DFT results

Crystal  Space group  System  Functional  Average volume per atom [A^3/atom]  experiment
rhombohedral MgGeN2  R3m, No. 160  biaxially strained by -0.75% in the (0001) plane  MACE-MPA-0 (machine-learned potential)  12  -
rhombohedral In4GaAl2P7  R3m, No. 160  under an applied pressure of 0.5 GPa  DFT (PBE)  24  -
tetragonal Hg2STe  P4/nmm, No. 129  under an applied pressure of 3 GPa  r2SCAN meta-GGA  24  -
trigonal ZnSiN2  P3m1, No. 156  -  WC  10  -
orthorhombic SiGe7  Amm2, No. 38  +2% strain applied along the [010] axis  GFN1-xTB (tight binding)  24  -
MgZn3O4  P3m1  at 3 GPa  rigid-ion Morse (force field)  11  -
wurtzite ZnSe  -  -  DFT (PBEsol)  22  volume 22.39 Å³/atom (diffraction)
CdSn2Se2Te  C2  -  rev-vdW-DF2  29  -